[HSE12] AlN (P63/mmc): calculated minimum direct band gap = 7.178 eV [measured: AlN (F-43m): smallest direct gap 5.93 eV (film, spectroscopic ellipsometry)]
[HSE] rhombohedral Zn2HgMg2Se5 (R3m), +3% uniaxial strain along [11-20], other dimensions held: calculated minimum direct band gap = 1.361 eV, energy relative to the unstrained structure = 5.868 meV/atom, axial stress under uniaxial loading (tensile positive) = 2.393 GPa
[GW (G₀W₀@r²SCAN)] Sr3CaBr8 (I4/mmm), +1.5% uniaxial strain along [001]: calculated minimum direct band gap = 6.276 eV
[RS-DDH] zinc-blende AlAs (F-43m), -1.5% uniaxial strain along [110]: calculated minimum direct band gap = 2.762 eV [measured: unstrained AlAs (F-43m): smallest direct gap 3.1 eV (0 K, at zone centre)]
[N12] Rb6OTe2 (Fm-3m), on the lattice of Cs6OTe2: calculated minimum direct band gap = 1.088 eV
[DD-r²SCANH] cubic Zn4SiGeO8 (F-43m): calculated minimum direct band gap = 5.229 eV
[HSE] monoclinic CdN6 (C2), +1.2% uniaxial strain along [100]: calculated minimum direct band gap = 3.624 eV
[r²SCAN+rVV10] orthorhombic ordered AlAs0.75Sb0.25 (Pmm2), +0.5% biaxial strain in the (001) plane: calculated minimum direct band gap = 1.150 eV
[HSE] rhombohedral CdSn3SSe3 (R3m): calculated minimum direct band gap = 0.541 eV, hole effective mass (harmonic mean over directions) = 0.373 m₀
[AM05] trigonal GaSrAs (P3m1): calculated minimum direct band gap = 0.770 eV
[HSE] trigonal ordered Cs0.5Li2.5Bi (P3m1): calculated minimum direct band gap = 0.311 eV
[HSE] BaSrTe2 (P4/mmm), -1% uniaxial strain along [001]: calculated minimum direct band gap = 2.370 eV
[evGW0@PBEsol] chalcopyrite MgSiN2 (I-42d): calculated minimum direct band gap = 5.121 eV [measured: MgSiN2 (Pna21): smallest direct gap 6.35 eV (film, optical transmittance)]
[HSE] MgSnN2 (I-42d), +2% uniaxial strain along [100], other dimensions held: calculated minimum direct band gap = 2.078 eV [measured: unstrained MgSnN2 (alloy, Fm-3m): band gap 2.3 eV]
[DD-r²SCANH] rhombohedral CsF3 (R-3m): calculated minimum direct band gap = 6.526 eV
[DD-RSH-CAM] t-VLaO4, at 1.5 GPa: calculated minimum direct band gap = 6.307 eV